Calculated properties

We ran PBE on tetragonal titanium oxide TiO₂ (P4₂/nmc, #137) (remark: doubtful) and found that its average volume per atom is 10.2 Å3/atom. In the lab, TiO2 (P42/mnm) shows a volume of 10.41 Å³/atom (diffraction).
We ran revPBE on orthorhombic Ag-Al-Bi compound Ag₆AlBi (Pmm2, #25) and found that its DOS within ~0.2 eV of EF is 0.283 states/eV per atom.
When orthorhombic tungsten titanium silicide WTiSi₂ (Pmc2₁, #26) (+2% uniaxial strain along [001]) is calculated with rSCAN, the calculated band gap Eg is 0.00 eV.
When rhombohedral titanium tungsten nitride TiWN₂ (R3̄m, #166) (on the lattice of TiNbN2) is calculated with r2SCAN, the DOS within ~0.2 eV of EF is 0.528 states/eV per atom and the mean carrier speed at the Fermi energy is 5.972 10⁵ m/s.
We ran r2SCAN on orthorhombic lead hafnium titanium oxide Pb₃HfTi₂O₉ (Cmmm, #65) (at 2 GPa) and found that its first-shell Ti bond distance (max.) is 2.005 Å and its volumetric change is -1.090 %.
We ran PBE on orthorhombic Pt-Ag-Cu-Al compound PtAgCuAl (Pmmm, #47) (+3.6% uniaxial strain along [001]) and found that its first-shell Cu bond distance (max.) is 2.917 Å and its mean transverse strain ε_trans is -1.117 %.
When Na2MgCd (P63/mmc) is calculated with LDA, the C33 is 27.42 GPa and the C44 is 5.77 GPa.
We ran LDA on rhombohedral Co-Cu compound CoCu₃ (R3̄m, #166) and found that its magnetization M is 0.37 μ_B/atom.
We ran EAM (force field) on tetragonal CuZr₂ (remark: doubtful: it relaxed to a cell whose proportions differ from the given one's by over 8%) and found that its average volume per atom is 18.4 Å3/atom. Experimentally, CuZr2 (I4/mmm) has a volume of 19.33 Å³/atom (diffraction).
When monoclinic SnGe₄SeTe₄ (Cm, #8) (-2% biaxial strain in the (100) plane) is calculated with r²SCAN+rVV10, the orientationally averaged effective hole mass (harmonic average) is 0.146 m₀, the energy relative to the unstrained structure is 4.160 meV atom⁻¹ and the avg. in-plane stress (+ = tension) is -1.166 GPa.
We ran PET-OMat-S (machine-learned potential) on hexagonal hafnium tungsten nitride HfWN₂ (P6̄m2, #187) and found that its minimum optical phonon frequency ω_min at the Γ point (imaginary modes negative) is 67.21 cm⁻¹.
We ran PBEsol on CaCu2P2 (I4/mmm) (on the lattice of CaPd2P2) (remark: without LO-TO splitting) and found that its highest-frequency Γ mode without LO–TO splitting is 352 cm⁻¹.